Computed values

orthorhombic AlBNP (space group No. 25), -1.2% axial strain in the [001] direction | DFT-PBEsol | volume 11.0 Å³ per atom
tetragonal Al₅Cu₄Ir (space group No. 83) | DFT-r2SCAN | volume 13.0 Å³ per atom
NiAs-type SnCu (space group P63/mmc), +1% biaxial strain in the (0001) plane | MS-B86bl | volume 18.7 Å³ per atom; vs observed: unstrained SnCu (P63/mmc): volume = 19.33 Å³/atom (diffraction)
SnTiTe4 (space group P2/m) | DFT (LDA) | volume 28.6 Å³ per atom
Mn2As5P3 (space group P1) | BLYP+U | volume 19.1 Å³ per atom
Ba4H4ICl3 (space group I4mm) | SCAN+rVV10 | volume 24.4 Å³ per atom
triclinic Al₂Cl₂I₃Br (space group No. 1) | r2SCAN+D3(BJ) | volume 30.7 Å³ per atom
M-type TaLuO₄ (space group No. 15) | optPBE-vdW | volume 12.2 Å³ per atom; vs observed: TaLuO4 (P2/c): volume = 11.92 Å³/atom (diffraction)
hexagonal AlRbPH (space group No. 186) | PET-OMAD-S+D3(BJ) (machine-learned potential) | volume 20.4 Å³ per atom
rhombohedral BiAu₃Na₂KSb (space group No. 160) | WC | volume 26.1 Å³ per atom
Sc2SnSiO7 (space group Cm) | DFT-r2SCAN | volume 12.9 Å³ per atom
trigonal Mo₃STe₅ (space group No. 156) | rVV10 | volume 25.1 Å³ per atom
tetragonal InIrCa₂N (space group No. 123) | rev-vdW-DF2 | volume 19.9 Å³ per atom
orthorhombic PbMnSeTe (space group No. 31) | rVV10 (remark: not the ground state) | volume 31.1 Å³ per atom
fluorite-type SrCl₂ | PET-OMAD-S (machine-learned potential) | volume 27.5 Å³ per atom; vs observed: volume = 28.30 Å³/atom (diffraction)
orthorhombic BAl₃N₃P (space group No. 38) | DFT-r2SCAN | volume 11.1 Å³ per atom